Simulation summary

W3MoS4Se4 [P3m1], +1.2% uniaxial strain along [1-100] / PBE+D3(BJ) / directionally averaged hole effective mass (harmonic mean): 0.794 m0 / E(ε) − E(0): 1.639 meV per atom / uniaxial stress σ (positive in tension): 2.449 GPa
VC [Fm-3m], on the lattice of TaC / DFT (PBE) / net spin moment: 0.00 μB per atom
HfTa2NbN4 [Cmmm, No. 65], under 3 GPa / PET-MAD-S 1.6 (machine-learned potential) / average volume per atom: 10.8 Å³ per atom
Pt3Cu [Pmmm, No. 47], +1.2% uniaxial deformation along [001] / SCAN / density of electronic states g(E) within roughly 0.2 eV on either side of the Fermi level: 1.297 states/eV per atom / mean Fermi velocity ⟨vF⟩: 2.893 10⁵ m/s
HfNbO4 [I41/amd, No. 141], ε_biax = +1.5% in the (100) plane, all other strains zero / DFT (PBE) (remark: doubtful: the average over energy may be far from the value at the Fermi level itself, and can even change the other way) / density of electronic states g(E) within roughly 0.4 eV on either side of the Fermi level: 0.629 states/eV per atom
antifluorite rubidium selenide [Fm-3m, No. 225] / PET-MAD-S 1.6 (machine-learned potential) / average volume per atom: 43.2 Å³ per atom [experiment: volume = 42.97 Å³/atom (diffraction)]
CdSnO3 [R32] / DFT (PBEsol) / conduction-band effective mass: 0.15 m0
full-Heusler Co2FeSi / MACE-MPA-0 (machine-learned potential) / polycrystalline longitudinal sound velocity: 6.735 km s⁻¹ / polycrystalline shear wave velocity: 3.311 km s⁻¹ / ΘD (elastic): 496.7 K